Rb2SeI6 (Fm-3m)
functional: r²SCAN
V/N: 42.3 Å^3/atom

PdTe6Br2 (P-1)
functional: rev-vdW-DF2
bulk modulus B0: 30 GPa

IrSn intermetallic (R-3m)
functional: LAK
V/N: 18.6 Å^3/atom
measured: IrSn (P63/mmc): volume 19.05 Å³/atom (diffraction)

BaAuZn2Pb intermetallic (I4mm)
functional: GGA-PBEsol
bulk modulus B0: 57 GPa

NaLiGeTeO6 (R3), -1% biaxial strain in the (0001) plane
functional: HSE
strain perpendicular to the (0001) plane: 0.499 %

BaSr2PdO5 (barium strontium palladium oxide) (Immm)
functional: r²SCAN
V/N: 15.3 Å^3/atom

Rb3RhH6 (rubidium rhodium hydride) (Fm-3m)
functional: PET-OMat-S (machine-learned potential)
formation energy per atom: -0.31 eV per atom

Hf2Pt6C (hafnium platinum carbide) (Fm-3m), on the lattice of Hf2Rh6C
functional: GGA-PBEsol
density of states N(E) averaged over approximately EF ± 0.2 eV: 0.708 states/eV per atom
c11: 485.7 GPa
c12: 334.9 GPa